SevenNet-l3i5 (machine-learned potential) run on Bi2CSe in Cm (remark: doubtful: this method may have relaxed the cell to another structure than the given one) finished: B0 = 112 GPa
RPBE run on bcc Fe in Im-3m finished: B0 = 168 GPa [experimental value: bulk modulus 168.3 GPa (300 K)]
vdW-DF-cx run on Sc2AlN3 in I-4m2 finished: B0 = 160 GPa
PBE run on diamond-cubic Ge in Fd-3m, at 3 GPa finished: B0 = 72 GPa [experimental value: Ge (diamond, Fd-3m) at ambient pressure: bulk modulus 77.2 GPa (298 K)]
MACE-MPA-0 (machine-learned potential) run on WPtSi in Pnma (remark: doubtful: it relaxed to a cell whose proportions differ from the given one's by over 8%) finished: B0 = 249 GPa
PET-MAD-S 1.6 (machine-learned potential) run on Ti3MoSi4 in Pm finished: B0 = 156 GPa
SevenNet-l3i5 (machine-learned potential) run on Li2VNbO6 in R-3 finished: B0 = 138 GPa
PET-MAD-S 1.6 (machine-learned potential) run on ordered HgS0.8Te0.2 in I-4m2 finished: B0 = 50 GPa
PET-OMAD-S (machine-learned potential) run on MgPt2 in Fd-3m, at the lattice parameters of NaPt2 finished: B0 = 143 GPa
PBEsol run on LuGa2AlO6 in R3 finished: B0 = 189 GPa
MACE-MPA-0+D3(BJ) (machine-learned potential) run on AlSc4InN6 in C2/m finished: B0 = 219 GPa
PET-OMat-S (machine-learned potential) run on L10 PdFe finished: B0 = 141 GPa
SCAN run on RbF in Fm-3m finished: B0 = 32 GPa [experimental value: bulk modulus 28.02 GPa (rock salt, single crystal, 300 K, adiabatic, ultrasonic pulse)]
rVV10 run on 2H-WTe2 finished: B0 = 41 GPa
PET-OMat-S (machine-learned potential) run on ordered Cd0.25Mg0.75O in P3m1 finished: B0 = 105 GPa
SevenNet-0 (machine-learned potential) run on CrFeRh2 in I4/mmm finished: B0 = 185 GPa
MACE-MPA-0+D3(BJ) (machine-learned potential) run on Hf3SnO8 in P-43m finished: B0 = 229 GPa
PBEsol run on LaGa3 in Pm-3m finished: B0 = 68 GPa
LDA run on NbS2 in P-3m1 finished: B0 = 58 GPa [experimental value: NbS2 (3-layer polytype, R3m): bulk modulus 57 GPa (powder X-ray diffraction in a diamond anvil cell to 14 GPa)]
PBEsol run on ordered Cs0.5Rb0.5I in P4/mmm finished: B0 = 13 GPa
MACE-MPA-0 (machine-learned potential) run on Sr3Hf2NbO9 in P4/mmm finished: B0 = 164 GPa
PBEsol run on antifluorite Mg2Ge in Fm-3m finished: B0 = 53 GPa [experimental value: bulk modulus 54.6 GPa (Voigt average from measured stiffnesses)]
SevenNet-0 (machine-learned potential) run on Ca3GeAs in Pm-3m finished: B0 = 31 GPa
BLYP run on MgGa3 in Pm-3m, on the lattice of LuGa3 finished: B0 = 38 GPa